| Formula | Space group | System | Functional | Calculated band gap [eV] | experiment |
|---|---|---|---|---|---|
| tetragonal SrNi2Si2 | I4/mmm | -2.4% biaxial strain in the (001) plane | GGA-PBEsol | 0.00 | - |
| orthorhombic ordered HgS0.75Se0.25 | Pmn21 | - | M06-2X | 2.77 | - |
| rhombohedral Cs3Au3P2 | R-3m | - | HSE06 | 1.82 | - |
| monoclinic ordered Zn0.5Cd0.5Se | Cm | at 1 GPa | HSE06 | 1.84 | Zn0.5Cd0.5Se (alloy, F-43m) at ambient pressure: band gap = 2.1 eV (experimental value quoted from Adachi's 2009 compilation) |
| triclinic NaCuHgGeSSe3 | P1 | on the lattice of NaCuHgSnSSe3 | HSE06 | 0.87 | - |
| tetragonal ordered In0.5Ga0.25Al0.25P | I-42m | - | TASK | 2.36 | In0.5Ga0.25Al0.25P (alloy, F-43m): band gap = 2.25 eV (disordered alloy, at direct-indirect crossover composition) |
| orthorhombic RhGaS | Pmn21 | -1% uniaxial strain along [010] | HSE06 | 0.78 | - |
| tetragonal Mg3Cu2In | P4/mmm | on the lattice of Mg3Pd2In | HSE06 | 0.00 | - |
| rhombohedral BaSr2In4O9 | R32 | - | r²SCAN | 2.16 | - |
| rhombohedral ordered Ti0.2Zr0.8 | R-3m | - | HSE06 | 0.00 | - |
| orthorhombic YMnFeAl2C | Pmmm | - | GGA-PBEsol | 0.00 | - |
| tetragonal indium bismuthide (InBi) | P4/nmm | - | HSE12s | 0.00 | - |
| Ti2WIn | P4/mmm | +3% uniaxial strain along [110], other dimensions held | r²SCAN | 0.00 | - |
| trigonal In2Au2Pd | P-3m1 | - | HISS+SOC | 0.00 | - |
| cubic Ni3AgN | Pm-3m | - | LDA (VWN) | 0.00 | - |
| CaMo2O4 | I41/amd | +3.6% uniaxial strain along [100] | PBEsol+U+SOC | 1.85 | - |